Simulation summary

Calculations on orthorhombic lithium metagermanate (Li2GeO3) (Cmc21) (biaxially strained by -1.6% in the (001) plane) with rigid-ion Morse (force field) yield a strain energy per atom of 2.170 meV per atom and a ⟨σ∥⟩ (tension positive) of -2.076 GPa.
With PBE, we obtain for HgZnS2 (P3m1) (+2% biaxial strain in the (11-20) plane) a me* of 0.07 mₑ.
Calculations on orthorhombic ZrVSi2 (Pmn21) with PET-OMat-S (machine-learned potential) yield a B0 of 151 GPa.
With PBEsol, we obtain for tetragonal ordered In0.5Al0.5P (P-4m2) ((001)-plane biaxial strain: -1.5%, cell clamped out of plane) an average nearest-neighbour interatomic distance of 2.396 angstrom, a shortest Al–X distance (X in the first shell) of 2.360 angstrom and a maximum first-shell Al–neighbour separation r_max of 2.360 angstrom.
Calculations on rhombohedral Fe2Co3Ni3 (R-3m) with PW91 yield an electronic DOS in a window of about ±0.2 eV centered on the Fermi energy of 1.385 states/eV per atom, a spin polarisation in the vicinity of the Fermi level of -78.16 % and a highest spin moment of any atom of 2.736 Bohr magnetons.
With PET-OMat-S (machine-learned potential), we obtain for orthorhombic VTaO4 (Cmc21) an atomic volume of 12.5 Å3/atom.
With PBE, we obtain for tetragonal GeIn2S2Te2 (I-4m2) an electronic DOS in a window of about ±0.2 eV centered on the Fermi energy of 0.258 states/eV per atom.
Calculations on wurtz-stannite copper zinc silicon sulfide (biaxially strained by -3.6% in the (001) plane) with PET-OMat-S (machine-learned potential) yield an atomic volume of 17.5 Å3/atom. In the lab, unstrained Cu2ZnSiS4 (Pmn21) shows a volume of 18.26 Å³/atom (296 K, diffraction).
Calculations on chalcopyrite zinc germanium arsenide (biaxially strained by +1.5% in the (001) plane) with r2SCAN yield a strain energy per atom of 3.481 meV per atom and a ⟨σ∥⟩ (tension positive) of 1.613 GPa.
With revTPSS, we obtain for 6R-calcium digermanide (R-3m) an atomic volume of 23.3 Å3/atom.
Calculations on L10 iron palladium (P4/mmm) (in the ferromagnetic phase) with PBEsol yield a magnetization M of 1.61 μB/atom. When FePd (alloy, Fm-3m) is measured, the saturation moment per atom is 1.685 μB (magnetic induction).
With PBE, we obtain for rhombohedral ordered YSc0.5In0.5N2 (R-3m) a formation energy of -1.21 eV/atom.